formula, symmetry, system, experiment, method, result
K2NaCuF6 elpasolite, -, -, -, PBEsol, lowest optical phonon at the zone centre (negative if imaginary) -32.19 cm⁻¹
Ca6S5, C2/m, -, -, HSE06, calculated smallest direct gap 1.005 eV
Ba3Lu4O9, R3, "+2.4% (10-10) biaxial strain, out-of-plane dimension fixed", -, r2SCAN, "mean in-plane stress, positive in tension 6.078 GPa"
K2SrSnS4, I-42m, -, -, HLE16, calculated smallest direct gap 3.231 eV
Hf2MnVPt4, Cmmm, -, -, AM05, density of states within about 0.2 eV of the Fermi level 0.926 states/eV per atom; spin polarisation near the Fermi level -7.54 %; largest spin moment on one atom 3.396 μB
BaHgSbH, P4/nmm, at the lattice parameters of BaHgAsH, -, PBEsol, lowest optical phonon at the zone centre (negative if imaginary) 41.31 cm⁻¹
Ba4Li3AgAs4, Imm2, at the lattice parameters of Ba4Li3AgP4, -, HSE06, calculated smallest direct gap 1.365 eV
GdVO4, P4/nbm, uniaxial strain ε = -3% along [110], "unstrained GdVO4 (I41/amd): volume = 13.86 Å³/atom (293 K, diffraction)", MACE-MPA-0+D3(BJ) (machine-learned potential), volume 12.1 Å³ per atom
HfZrS4, P2/m, -1% uniaxial strain along [010], -, HSE06+D3, lowest optical phonon at the zone centre (negative if imaginary) 14.84 cm⁻¹
ZnIn2, Cmmm, on the lattice of MgIn2, -, HISS, calculated band gap 0.00 eV
MgRu2B2, P4/mbm, -, -, r2SCAN+SOC, volume 10.6 Å³ per atom
Zr2Au, C2/m, -, -, HSE06, calculated band gap 0.00 eV
SiGe3O8, C2/m, -, -, PET-OMat-S (machine-learned potential), volume 9.3 Å³ per atom
NaLi2BrI2, I4/mmm, -, -, AM05, lowest optical phonon at the zone centre (negative if imaginary) 40.83 cm⁻¹; mean electronic relative permittivity 3.665; long-wavelength refractive index (mean over directions) 1.914; birefringence (extraordinary less ordinary index) -0.022
chalcopyrite CuBSe2, I-42d, -1.5% (100) biaxial strain, -, HISS+SOC, volume 16.5 Å³ per atom
Sc2Si2O7, P2_1/c, at the lattice parameters of Y2Si2O7, -, HSE06, calculated band gap 6.04 eV